Computed values

| Crystal | Symmetry | Case | expt. | Functional | Remark | Result |
|---|---|---|---|---|---|---|
| Ca2O7V2 | No. 12 | - | - | MACE-MPA-0 (machine-learned potential) | - | atomic volume 15 Å^3/atom |
| CuBS2 | I-42d | Mo substituting for Cu, 1 in 10 | CuBS2 (I-42d): optical gap 3.61 eV (at an unstated temperature, by diffuse reflectance, on a powder) | revPBE0 | doubtful: the run may have ended in a false, metastable or unconverged electronic or spin state | computed width of the largest electronic gap close to EF 1.010 eV; computed gap between the highest occupied and lowest unoccupied levels 0.000 eV |
| As2In5N2Sb | No. 8 | - | - | SOGGA | doubtful: it includes the strain energy of another functional's geometry | formation energy 0.1 eV per atom |
| HfPtSi | No. 62 | iron-on-platinum substitution, site fraction 1/8 | - | GGA-PBEsol | doubtful: the moment doesn't fit the electron count, so bands are partly filled on this k-mesh | net spin magnetization integrated over the cell 1.099 μ_B; largest atomic spin magnetic moment 0.781 μ_B |
| Bi2Pb2Po2S3 | No. 164 | antimony-on-polonium substitution, site fraction 1/8 | - | r2SCAN+rVV10 | - | length of lattice vector a 4.260 Å; c-axis length 16.96 Å; average nearest-neighbor distance at the 3-coordinate dopant site 2.973 Å; change in cell volume per atom -0.977 % |
| Br2CdCl2Rb2 | No. 139 | selenium-on-bromine substitution, site fraction 1/10 | - | DD-r2SCANH | doubtful | computed width of the largest electronic gap close to EF 3.546 eV |
| KLi2SbSe4 | No. 121 | - | - | PET-OMAD-S (machine-learned potential) | - | lowest Γ-point phonon frequency excluding acoustic modes (imaginary reported as negative) 31.84 cm⁻¹ |
| Ba2GeSe4 | No. 11 | iron-on-germanium substitution, site fraction 1/4 | - | DFT-LDA | doubtful: it includes the strain energy of another functional's geometry | substitutional energy 1.0 eV |
| Fr2TaOCl5 | I4mm | (100) surface, 3.5 Å film | - | HSE06 hybrid DFT | - | computed band gap Eg 4.2 eV |
| Re2SSeTe2 | P-1 | - | - | r2SCAN+D3(BJ) | doubtful | electron band mass 1.36 m₀ |
| AgAuSc (110) | No. 123 | 9.9 Å thin film | - | r2SCAN+SOC | doubtful: it includes the strain energy of another functional's geometry | surface formation energy 1.2 J/m² |
| HfW3Mo4N8 | Pm | C substituting for N (site 2 of 8), 1 in 16 | - | GGA-PBEsol | - | substitutional energy 1.3 eV |
| AuTa3V8 | No. 156 | - | - | SevenNet-0 (machine-learned potential) | - | formation energy -0.1 eV per atom |
| ordered In0.6Ga0.4Te | No. 12 | neutral tellurium-on-gallium antisite defect, periodic cell with 30 atoms | - | r2SCAN meta-GGA | - | average outward displacement of the defect's nearest neighbors 0.129 Å; displacement d_max of the most displaced host atom 0.230 Å |
| Pb2SeTe | P2/m | I substituting for Se (site 2 of 2), 1 in 6 | - | r2SCAN meta-GGA | - | computed gap between the highest occupied and lowest unoccupied levels 0.000 eV |
| sulvanite-type Cu3Se4V | - | zinc-on-copper substitution, site fraction 1/12 | - | GGA-PBEsol | - | net spin magnetization integrated over the cell 1.004 μ_B; largest atomic spin magnetic moment 0.531 μ_B |